DFT results

formula, symmetry, system, functional, "ΔG_pbx (pH 7, 1.23 V) [eV per atom]", proportion of atoms other than O and H forming aqueous or gaseous species at 1.23 V and pH 7 [%], volume of oxygen-bearing solid decomposition products relative to the original volume at 1.23 V and pH 7
YPd2In, Fm-3m, pH: 7, "a Pourbaix diagram (r2SCAN, with tabulated energies of ions and oxides)", 3.19, 0.0, 1.9
MgPd2Sn, Fm-3m, pH: 7, "a Pourbaix diagram (r2SCAN, with tabulated energies of ions and oxides)", 2.81, 25, 1.3
NaHoIn6, P4/mmm, pH: 7, "a Pourbaix diagram (r2SCAN, with tabulated energies of ions and oxides)", 4.69, 25, 1.9
Sr2Pt, R-3m, pH: 7, "a Pourbaix diagram (r2SCAN, with tabulated energies of ions and oxides)", 4.85, 67, 0.3
LuYPtAg, F-43m, pH: 7, "a Pourbaix diagram (r2SCAN, with tabulated energies of ions and oxides)", 4.48, 50, 0.8
ThSi2-type BaGe2, I41/amd, pH: 7, "a Pourbaix diagram (r2SCAN, with tabulated energies of ions and oxides)", 5.66, 100, 0.0
Rb3Au7, Cmmm, pH: 7, "a Pourbaix diagram (r2SCAN, with tabulated energies of ions and oxides)", 0.92, 30, 0.0
CaTaN2, R-3m, pH: 7, "a Pourbaix diagram (r2SCAN, with tabulated energies of ions and oxides)", 3.57, 69, 1.1